| crystal | symmetry | case | method | remark | average volume per atom [Å3/atom] | experimental value |
|---|---|---|---|---|---|---|
| Al1 Cu2 Sr2 | R3̄m, no. 166 | - | PET-OMat-S (machine-learned potential) | - | 29 | - |
| Mg6 O8 Sn1 | Fm3̄m, no. 225 | biaxially strained by -1.5% in the (001) plane | HSE06 | - | 10 | - |
| Cs2AgCl | Cmcm | - | GAM | - | 49 | - |
| Se5 Te3 W4 | P3m1, no. 156 | biaxially strained by +1% in the (0001) plane | PET-OMat-S+D3(BJ) (machine-learned potential) | - | 22 | - |
| O1 Sn1 Ti3 | Pm3̄m, no. 221 | - | r²SCAN | doubtful | 15 | - |
| La2 Ni2 P2 Si1 Sn1 | P4mm, no. 99 | - | PBEsol | - | 20 | - |
| Ba1 Si1 Zn2 | Pmmn, no. 59 | - | PET-OMat-S (machine-learned potential) | - | 23 | - |
| WMo2S2Te4 | P3m1 | -1% uniaxial strain along [11-20] | r²SCAN+D3(BJ) | - | 23 | - |
| Au5 Nb1 | Cmmm, no. 65 | biaxially strained by +2% in the (001) plane | r²SCAN | - | 18 | - |
| Ge1 Si5 | C222, no. 21 | biaxially strained by +1.5% in the (001) plane | HSE06 | - | 21 | - |
| Ag2 Cd1 Se2 Si1 Te2 | Cm, no. 8 | - | PET-OMat-S (machine-learned potential) | - | 29 | - |
| Al4 As1 Ga1 Sb4 | Imm2, no. 44 | - | PBEsol | - | 28 | - |
| Hf1 Si4 Ti3 | Pmmm, no. 47 | uniaxial [100] strain of -1% | r²SCAN | - | 15 | - |
| C16H8Br2N2O2 | P21/c | - | r²SCAN+D3(BJ) | - | 11 | volume 11.51 Å³/atom (298 K, diffraction) |
| Ag4 Mg1 Ti1 | Cmmm, no. 65 | uniaxial [100] strain of -0.75% | r²SCAN | - | 17 | - |
| C6 F4 I2 | P2₁/c, no. 14 | biaxially strained by +2% in the (001) plane | HSE06+D3 | - | 19 | unstrained C6 F4 I2 (P21/c): volume 17.39 Å³/atom (180 K, diffraction) |
| Co5 Ni3 Pt2 | Amm2, no. 38 | - | PBEsol | - | 12 | - |
| Cd1 K1 O2 Rb1 | I4mm, no. 107 | biaxially strained by +1.5% in the (001) plane | PBEsol | - | 23 | - |
| Ag2 Co1 Ni1 | P6̄m2, no. 187 | - | HSE06 | doubtful | 15 | - |
| Cs2 F6 Rb1 Sb1 | Fm3̄m, no. 225 | - | r²SCAN | - | 23 | - |
| Cu4 Ni5 Rh1 | P4/mmm, no. 123 | - | PBEsol | - | 11 | - |
| Al1 Au1 Mg2 Te4 | I4̄2m, no. 121 | - | vdW-DF3-opt2 | - | 32 | - |
| InAlO3 | R3c | - | SCAN | - | 10 | - |
| MnTa2Se4 | C2/m | - | PBEsol | - | 19 | - |
| C₁₈H₁₀I₂N₂ | P2₁/c, no. 14 | - | HSE06+D3 | - | 12 | - |
| Li1 Rb1 Se1 | P4/nmm, no. 129 | uniaxial [100] strain of +2.4% | rev-vdW-DF2 | - | 27 | - |
| Cr5 Mo6 Nb1 | Immm, no. 71 | - | PET-OMat-S (machine-learned potential) | - | 14 | - |
| Bi1 Lu1 O4 | P2₁/c, no. 14 | - | r²SCAN | - | 13 | - |
| Cu2CdSiS2Te2 | C2 | - | SevenNet-0 (machine-learned potential) | - | 24 | - |
| Ti3Ru | Fm-3m | at 5 GPa | PBEsol | - | 15 | - |
| Hf1 Ni1 Si2 | Pmn2₁, no. 31 | - | r²SCAN | - | 14 | - |
| Hg1 S1 Sn1 Te1 | I4̄m2, no. 119 | - | r²SCAN | - | 26 | - |